Crystal  Space group  Theory  Shear modulus [GPa]  Young's modulus [GPa]  Poisson ratio  Density [g/cm³]  Hydrostatic bulk modulus [GPa]  Universal anisotropy index  lab value
calcium manganese palladium germanide CaMnPdGe<sub>2</sub>  I-4m2  r2SCAN  47.3  120  0.27  6.20  85.6  0.06  -
cubic perovskite NdAlO3  Pm-3m  r2SCAN  154  375  0.22  6.93  219  0.13  NdAlO3 (perovskite, R-3c): density 6.89 g/cm³ (from unit-cell volume)
MgCdTe2  Pm  r²SCAN+rVV10  9.8  25.8  0.32  4.76  22.7  0.88  -
TaNiAl  Amm2  r2SCAN  115  287  0.25  10.6  191  0.02  -
intermetallic ScMg<sub>4</sub>  I4/mmm  r2SCAN  21.4  55.1  0.29  2.06  43.0  12  -
scandium indium nitride Sc<sub>2</sub>InN  Cmcm  r2SCAN  75.0  182  0.22  5.39  105  0.35  -
ScZrCS  P63mc  r2SCAN  113  271  0.20  4.86  153  0.00  -
CuAu2  I4/mmm  r2SCAN  27.1  76.8  0.42  16.3  152  1.0  -
strontium copper phosphide Sr<sub>2</sub>Cu<sub>3</sub>P<sub>4</sub>  Ibam  r2SCAN  47.9  120  0.25  4.94  79.5  0.13  -
intermetallic Ca<sub>2</sub>Zn<sub>3</sub>Al  P6<sub>3</sub>/mmc  r2SCAN  44.0  105  0.19  4.22  56.4  0.06  -
W4FeIr5  P4/mmm  r2SCAN  189  478  0.26  20  336  0.61  -
aluminum tin tantalum oxide AlSnTaO<sub>6</sub>  P-31c  r2SCAN  120  305  0.27  7.29  219  0.11  -
CaCuBN  P4/nmm  r2SCAN  70.8  177  0.25  4.37  120  0.30  -
intermetallic Ti<sub>2</sub>Fe<sub>4</sub>Al<sub>3</sub>  P-3m1  r2SCAN  105  258  0.23  5.87  159  0.72  -
Ag5(PO4)Te  P4/nmm  r2SCAN  19.3  52.7  0.37  7.02  66.6  1.2  -
calcium ruthenium arsenide CaRu<sub>2</sub>As<sub>2</sub>  I4/mmm  r2SCAN  58.6  148  0.26  7.19  96.6  0.91  -
tetragonal strontium nickel tin germanide SrNiSnGe2  I4mm  r2SCAN  35.0  90.9  0.30  6.52  75.8  0.11  -
ZnAl4S7  Pmn21  r²SCAN+rVV10  19.1  46.9  0.23  2.29  28.9  0.84  -
yttrium indium silicide Y<sub>5</sub>In<sub>2</sub>Si  Pbam  r2SCAN  25.8  66.0  0.28  5.30  40.3  6.5  -
Hg<sub>2</sub>P<sub>2</sub>Se<sub>6</sub>  C2/c  r²SCAN+rVV10  13.3  34.1  0.28  6.11  23.2  2.5  density 6.15 g/cm³ (monoclinic, calculated from X-ray cell), bulk modulus 29.7 GPa (synchrotron powder XRD in a diamond anvil cell at room temperature)
RbSb(SO4)F2  Pna21  r2SCAN  10.3  27.4  0.34  3.90  23.7  1.5  -
intermetallic La<sub>2</sub>SnBi<sub>6</sub>  C2/m  r²SCAN+rVV10  19.6  50.6  0.29  9.54  38.3  1.7  -
rubidium sodium silicide Rb<sub>7</sub>NaSi<sub>8</sub>  Pa-3  r2SCAN  7.8  20.2  0.29  2.51  16.0  0.00  -
yttrium manganese tin sulfide Y<sub>6</sub>MnSn<sub>2</sub>S<sub>14</sub>  P3  r2SCAN  31.1  80.3  0.29  4.17  64.2  0.19  -
Ni<sub>3</sub>Sb<sub>4</sub>O<sub>6</sub>F<sub>6</sub>  I-43m  r²SCAN+U  36.7  96.0  0.31  5.45  84.0  0.12  density 5.501 g/cm³ (cubic, X-ray density)
thortveitite-type Mn2P2O7  C2/m  r²SCAN+U  52.7  139  0.32  3.71  124  0.85  density 3.71 g/cm³
rubidium manganese fluoride Rb<sub>3</sub>MnF<sub>7</sub>  P4/mbm  r²SCAN+U  13.8  36.0  0.30  3.93  30.1  2.4  -
Y2IrAu3Al4  P-4m2  r2SCAN  39.2  106  0.35  9.39  116  0.68  -
La<sub>6</sub>BiP<sub>2</sub>S<sub>3</sub>  C2/m  r²SCAN+rVV10  42.8  108  0.26  5.96  75.2  1.3  -
bismuth manganese indium selenide BiMnIn<sub>2</sub>Se<sub>6</sub>  C2/c  r²SCAN+rVV10  13.8  37.9  0.37  5.93  48.6  3.3  -
intermetallic Ca<sub>8</sub>Ni<sub>2</sub>Ag  P-1  r2SCAN  11.6  30.1  0.30  2.61  24.7  1.2  -
intermetallic Ba<sub>2</sub>Mg<sub>3</sub>AlSn<sub>4</sub>  P-4m2  r2SCAN  22.3  56.8  0.28  4.91  42.1  0.64  -